Computed values

When LaNi3B (space group Imma) is calculated with DFT (PBE), the formation energy per atom is -0.44 eV per atom. When PbGe5 (space group C2/m) (+3% uniaxial strain along [100], other dimensions held) is calculated with DFT (PBE), the calculated energy gap is 0.00 eV. When monoclinic WNbMo2 (space group #10) is calculated with DFT (PBEsol) (remark: without LO-TO splitting), the maximum zone-center phonon frequency (no LO-TO splitting) is 263 1/cm. We ran PBEsol+D3(BJ) on trigonal GaBPSb (space group #156) and found that its volume is 18.6 Å^3/atom. We ran DFT (PBEsol) on tetragonal CaZrIn3Sn3 (space group #99) (remark: doubtful: it includes the strain energy of another functional's geometry) and found that its formation energy per atom is -0.30 eV per atom. We ran mBJ on orthorhombic In2YAlN4 (space group #40) and found that its electron effective mass m* is 0.22 m_0. When TaNbCN (space group P4/mmm) is calculated with r2SCAN+rVV10, the electronic density of states near the Fermi level (within about 0.2 eV) is 0.392 states/eV per atom and the average band velocity magnitude at EF is 8.543 10⁵ m/s. When tetragonal BaPbHf2O6 (space group #123) ((001) in-plane biaxial strain of -2.4%) is calculated with r2SCAN meta-GGA, the (001) out-of-plane strain is 1.377 %. We ran r2SCAN meta-GGA on orthorhombic ordered InP0.4As0.6 (space group #44) ((010) in-plane biaxial strain of -0.75%) and found that its a is 4.231 angstrom, its unit cell dimension b is 21.43 angstrom, its c-axis length is 5.975 angstrom, its calculated density is 5.277 g/cc, its mean NN distance is 2.583 angstrom and its minimum first-shell distance around In is 2.559 angstrom. We ran MACE-MPA-0 (machine-learned potential) on rhombohedral ordered Mg0.4Zn0.6O (space group #160) (P = 4.5 GPa) and found that its volume is 11.9 Å^3/atom. When trigonal BaSrHgAs2 (space group #156) (+4.5% [1-100] uniaxial strain, lateral dimensions fixed) is calculated with DFT (PBE) (remark: doubtful), the electronic density of states near the Fermi level (within about 0.2 eV) is 0.131 states/eV per atom. We ran vdW-DF2 on PbSnO3 (space group Pca21) (remark: doubtful) and found that its mh* (harmonic average over directions) is 1.899 m_0. We ran r2SCAN meta-GGA on NaAgO (space group R3m) (remark: doubtful: it relaxed to a cell whose proportions differ from the given one's by over 8%) and found that its volume is 15.0 Å^3/atom. Experiment gives NaAgO (I-4m2) a volume of 17.37 Å³/atom (diffraction). We ran SCAN on orthorhombic Ba2ScTaO6 (space group #25) and found that its volume is 14.0 Å^3/atom. When monoclinic ordered Ta0.5Nb0.5C (space group #12) is calculated with DFT (PBE), the volume is 11.2 Å^3/atom. When trigonal MgCdZnSe3 (space group #156) is calculated with PET-OMAD-S (machine-learned potential), the C44 is 14.36 GPa, the Poisson's ratio (Voigt–Reuss–Hill average) is 0.351, the speed of sound (longitudinal, polycrystalline) is 3.971 km/s, the vt (polycrystal) is 1.904 km/s and the Debye temperature derived from elastic moduli is 216.6 K. When hexagonal MoSeTe (space group #186) is calculated with MACE-MPA-0+D3(BJ) (machine-learned potential), the C44 is 13.02 GPa and the Poisson's ratio (Voigt–Reuss–Hill average) is 0.270. We ran AM05 on cubic tin monoarsenide (SnAs) (space group #225) (in the SnP lattice) and found that its incompressibility is 114 GPa. We ran DFT (PBE) on trigonal CdNi2SiO6 (space group #164) and found that its calculated energy gap is 0.00 eV. When trigonal Mg3Zn2CdS3Se3 (space group #157) ([0001] axis strained uniaxially by +1.2%) is calculated with PBEsol+U, the calculated energy gap is 1.87 eV. When monoclinic Ta3VO10 (space group #6) ([010] axis strained uniaxially by -2%) is calculated with DFT (PBE), the a is 3.936 angstrom, the unit cell dimension b is 3.741 angstrom, the c-axis length is 12.96 angstrom, the calculated density is 6.561 g/cc, the mean NN distance is 1.850 angstrom and the minimum first-shell distance around O is 1.608 angstrom. When trigonal ordered AlP0.5As0.5 (space group #156) ((0001) in-plane biaxial strain of +2%, no out-of-plane cell relaxation) is calculated with r2SCAN meta-GGA, the lowest zone-center optical phonon frequency (negative if imaginary) is 53.41 1/cm, the average high-frequency dielectric constant is 7.875 and the directionally averaged long-wavelength refractive index is 2.806. When Mo2S3Se (space group R3m) (-1% biaxial strain in the (0001) plane) is calculated with PBE+D3(BJ), the strain-induced change in total energy is 3.077 meV atom⁻¹ and the mean in-plane normal stress in the tension-positive convention is -2.697 GPa. When orthorhombic bismuth vanadium tetraoxide (BiVO4) (space group #65) is calculated with PET-OMAD-S (machine-learned potential), the lowest zone-center optical phonon frequency (negative if imaginary) is -376.9 1/cm. When bixbyite scandium sesquioxide (+3.38% shear deformation between [001] and [110]) is calculated with r2SCAN meta-GGA, the calculated direct band gap is 4.379 eV. In the lab, unstrained Sc2O3 (cubic, Ia-3) shows a band gap of 6.0 eV. When cubic ordered BaZr0.5Ti0.5O3 (space group #225) is calculated with MACE-MPA-0 (machine-learned potential), the volume is 14.2 Å^3/atom. We ran DFT (PBE) on trigonal Ga3Al3As5Sb (space group #156) ((10-10) in-plane biaxial strain of -1.5%) and found that its c-axis length is 19.89 angstrom, its calculated density is 4.492 g/cc, its mean NN distance is 2.476 angstrom, its minimum first-shell distance around Ga is 2.472 angstrom, its longest Ga–X distance (X = first-shell neighbor) is 2.646 angstrom and its (10-10) out-of-plane strain is 0.950 %. When triclinic Mn4Sb2Sn2O13 (space group #1) is calculated with r2SCAN meta-GGA, the magnetization M is 0.00 μB/atom. When trigonal ordered W0.5Mo0.5S1.5Se0.5 (space group #156) ((0001) in-plane biaxial strain of -1%) is calculated with PBE+D3(BJ), the (0001) out-of-plane strain is 0.350 %. We ran WC on trigonal PdAuSn2 (space group #164) (+1.5% [0001] uniaxial strain, lateral dimensions fixed) and found that its electronic density of states near the Fermi level (within about 0.2 eV) is 0.384 states/eV per atom and its average band velocity magnitude at EF is 8.811 10⁵ m/s. We ran PBE0@PBE on monoclinic ordered W0.5Mo0.5Te2 (space group #9) and found that its calculated direct band gap is 1.940 eV. When trigonal V5NbC3N3 (space group #156) is calculated with GFN1-xTB (tight binding) (remark: without LO-TO splitting), the maximum zone-center phonon frequency (no LO-TO splitting) is 593 1/cm.